First-principles data

## O1-CoO₂
r2SCAN+U results
mean atomic volume: 10.5 Å3/atom
experiment: CoO2 (Cm): volume 10.12 Å³/atom (diffraction)

## Sn₂C (space group Pmma, orthorhombic)
r2SCAN results
remark: the magnetic order is undecided
magnetic moment per atom: 0.04 μB/atom

## In2WN4 (space group P4122)
r2SCAN results
computed bandgap energy: 0.57 eV

## CaLa2IrO6 (space group C2/m)
r2SCAN results
crystal density: 6.85 g/cm^3
ΔE vs. competing phases: 65 meV/atom
atomization energy per atom: 6.16 eV/atom

## ZrWS₅ (space group P2₁/m, monoclinic)
r2SCAN+rVV10 results
formation enthalpy: -1.08 eV/atom

## SrNi₂O₄ (space group P2₁/m, monoclinic)
r2SCAN+U results
mean atomic volume: 12.0 Å3/atom

## Ca2BeO3 (space group Cmcm)
r2SCAN results
formation enthalpy: -3.00 eV/atom

## MnCo2Ir (space group Fm-3m)
r2SCAN results
mean atomic volume: 12.7 Å3/atom

## LiTiO2 (space group I41/amd)
r2SCAN results
shear modulus: 126 GPa
modulus of elasticity: 304 GPa

## FeSnSe₃ (space group P1̄, triclinic)
HSE06+D3 results
maximum local moment m_max: 3.43 μB
saturation magnetisation μ_0M_s: 0.00 T
energy gain of the FM state over the most stable alternative spin configuration: -75 meV per magnetic atom

## Cu2MgSiTe4 (space group C2)
r2SCAN+rVV10 results
magnetic moment per atom: 0.00 μB/atom

## Ag3GaI4 (space group P1)
r2SCAN+rVV10 results
formation enthalpy: -0.32 eV/atom

## Tl₆SeS₂ (space group P31m, trigonal), start: r²SCAN
GW (G₀W₀@r2SCAN) results
computed bandgap energy: 1.51 eV

## YMnNiGe₂ (space group P4/nmm, tetragonal)
r2SCAN results
shear modulus: 59 GPa
modulus of elasticity: 148 GPa

## Mo₅S₁₂ (space group P622, hexagonal)
rev-vdW-DF2 results
magnetic moment per atom: 0.00 μB/atom

## Mg₃WP₄ (space group Pca2₁, orthorhombic)
r2SCAN+rVV10 results
formation enthalpy: -0.58 eV/atom